{"formula": "Mg9Sb2Te6", "sg": "P-42m", "xc": "HSE06", "calculated smallest direct gap [eV]": 1.61, "calculated band gap in the presence of spin-orbit coupling [eV]": 1.39}
{"formula": "YCu2ScTeSe3", "sg": "P3m1", "xc": "HSE06", "calculated smallest direct gap [eV]": 1.67, "calculated band gap in the presence of spin-orbit coupling [eV]": 1.10, "mass per unit volume [g/cm3]": 5.47, "energy above the convex hull of competing phases [meV per atom]": 74}
{"formula": "B3P", "sg": "Pa-3", "xc": "HSE06", "calculated smallest direct gap [eV]": 3.11}
{"formula": "K2BeSiS4", "sg": "C2/c", "xc": "HSE06", "calculated smallest direct gap [eV]": 3.73}
{"formula": "TaIO5", "sg": "Pm", "xc": "HSE06", "calculated smallest direct gap [eV]": 3.57}
{"formula": "indium tellurate", "sg": "P321", "xc": "r²SCAN+rVV10", "calculated smallest direct gap [eV]": 2.11}
{"formula": "PbZn6In8Se20", "sg": "I-4", "xc": "HSE06", "calculated smallest direct gap [eV]": 1.10}
{"formula": "β-plumbic oxide", "xc": "HSE06", "calculated smallest direct gap [eV]": 0.39, "mass per unit volume [g/cm3]": 9.55, "energy above the convex hull of competing phases [meV per atom]": 6, "experiment": "density = 9.375 g/cm³ (plattnerite, given as specific gravity)"}
{"formula": "Ag2MgSiSe4", "sg": "I-4", "xc": "HSE06", "calculated smallest direct gap [eV]": 2.28}
{"formula": "AgZnGaTe3", "sg": "C2221", "xc": "HSE06", "calculated smallest direct gap [eV]": 1.46, "calculated band gap in the presence of spin-orbit coupling [eV]": 1.19}
{"formula": "CaYAlO4", "sg": "Cmc21", "xc": "HSE06", "calculated smallest direct gap [eV]": 5.62, "calculated band gap in the presence of spin-orbit coupling [eV]": 5.62, "mass per unit volume [g/cm3]": 4.65, "energy above the convex hull of competing phases [meV per atom]": 36}
{"formula": "RhTiVO6", "sg": "P42nm", "xc": "r²SCAN+U", "calculated smallest direct gap [eV]": 0.63}
{"formula": "InAlCl4", "sg": "P212121", "xc": "HSE06", "calculated smallest direct gap [eV]": 5.08, "calculated band gap in the presence of spin-orbit coupling [eV]": 4.95}
{"formula": "ordered ZnSn0.5Si0.5N2", "sg": "Pmn21", "xc": "HSE06", "calculated smallest direct gap [eV]": 2.59, "calculated band gap in the presence of spin-orbit coupling [eV]": 2.59, "mass per unit volume [g/cm3]": 5.90, "energy above the convex hull of competing phases [meV per atom]": 34}
{"formula": "ordered Mg0.25Hg0.75Te", "sg": "P-43m", "xc": "r²SCAN+rVV10", "calculated smallest direct gap [eV]": 0.37}
{"formula": "SrCu2HfO4", "sg": "P2/c", "xc": "HSE06", "calculated smallest direct gap [eV]": 3.97, "calculated band gap in the presence of spin-orbit coupling [eV]": 3.63}
{"formula": "CaAg2SiS4", "sg": "I222", "xc": "HSE06", "calculated smallest direct gap [eV]": 1.99}
{"formula": "Sr2HfO4", "sg": "P42/ncm", "xc": "HSE06", "calculated smallest direct gap [eV]": 5.49}
{"formula": "GaAlSe3", "sg": "P31c", "xc": "HSE06", "calculated smallest direct gap [eV]": 2.28}
{"formula": "AgCdAsS3", "sg": "P4322", "xc": "HSE06", "calculated smallest direct gap [eV]": 2.29, "mass per unit volume [g/cm3]": 5.07, "energy above the convex hull of competing phases [meV per atom]": 35, "experiment": "AgCdAsS3 (C2/c): band gap = 2.2 eV (powder)"}
{"formula": "Tl2Ge2O7", "sg": "C2/m", "xc": "HSE06", "calculated smallest direct gap [eV]": 2.30}
{"formula": "Be3VN3", "sg": "P-6m2", "xc": "HSE06", "calculated smallest direct gap [eV]": 1.81}
{"formula": "CsCaDySe3", "sg": "P21/c", "xc": "r2SCAN", "remark": "4f levels left out", "calculated smallest direct gap [eV]": 2.40}
{"formula": "monticellite (CaMgSiO4)", "sg": "Pnma", "xc": "HSE06", "calculated smallest direct gap [eV]": 6.55}